compound	space group	system	observed	theory	volume [Å³/atom]
TaVSi4	P2	-1% biaxial strain in the (100) plane	-	LDA	13
monoclinic WMoS2Se2	Pm, #6	under biaxial strain of -1.5% in the (001) plane	-	rev-vdW-DF2	19
cubic Ca2AuAs	Fm-3m, #225	under biaxial strain of +3% in the (110) plane	-	CHGNet 0.3.0 (machine-learned potential)	25
orthorhombic NaZnHBr2	Pmmm, #47	at 10 GPa	-	PBE	17
wurtz-stannite Li2CdSnS4	-	under biaxial strain of -1.5% in the (010) plane	unstrained Li2CdSnS4 (Pmn21): volume 22.48 Å³/atom (296 K, diffraction)	PBE	23
rhombohedral InTe	R3m, #160	-	InTe (Fm-3m): volume 29.22 Å³/atom (diffraction)	PBE+D4	36
hexagonal CoRhAs	P-62m, #189	at 2 GPa	CoRhAs (Pnma) at ambient pressure: volume 12.99 Å³/atom (diffraction)	MACE-MPA-0 (machine-learned potential)	14
CsYO2	P4mm	-	-	LDA	20
tetragonal MnO2	P4_2nm, #102	-	MnO2 (P42/mnm): volume 9.21 Å³/atom (diffraction)	SevenNet-l3i5 (machine-learned potential)	10
6H-SiC	P6_3mc, #186	-	volume 10.36 Å³/atom (6-layer polytype, diffraction)	PET-OMAD-S (machine-learned potential)	10
orthorhombic Pb3Sn5	C222, #21	-	-	LDA	27
hexagonal NaBeAs	P6_3/mmc, #194	-	volume 18.85 Å³/atom (diffraction)	PET-MAD-S 1.6 (machine-learned potential)	19